At the MACE-MPA-0 (machine-learned potential) level, GaAl₅N₃As₃ (space group P3m1) shows a lowest optical-branch frequency at the BZ center (negative for an imaginary mode) of 46.41 1/cm.

According to SevenNet-0 (machine-learned potential), Zn₂SSe (space group R3m) (uniaxial strain ∥ [0001]: +0.8%) has a strain energy of 0.400 meV per atom and a longitudinal stress in uniaxial tension (+) or compression (−) of 0.731 GPa.

According to PBE+D3, CaCd2P2 (space group P-3m1) (at 1.5 GPa) has a directionally averaged hole effective mass (harmonic mean) of 0.193 m_e.

According to PBE, Ba₂HfZrO₆ (space group Fm3̄m) (P = 6 GPa) has a density of 7.341 g/cm³, an average nearest-neighbor distance ⟨dNN⟩ of 2.251 angstrom and a Ba-site bond length averaged over the 3 nearest neighbours of 2.947 angstrom.

At the HSE06 level, cubic SrCl₂ shows a calculated band gap of 6.39 eV. In experiments on it, the band gap is 7.5 eV.

At the LAK level, Pb₂ZrSnO₆ (space group I4mm) shows a V/N of 14.6 Å³ per atom.

At the PBEsol level, SnCd₂Se₂Te (space group Immm) shows a V/N of 25.0 Å³ per atom.

At the LDA level, YTiO₃ (space group Pm3̄m) shows a bulk modulus B0 of 226 GPa. Measurements on YTiO3 (orthorhombic perovskite (GdFeO3 type), Pnma) find a bulk modulus of 163 GPa (295 K, synchrotron powder XRD in diamond-anvil cell).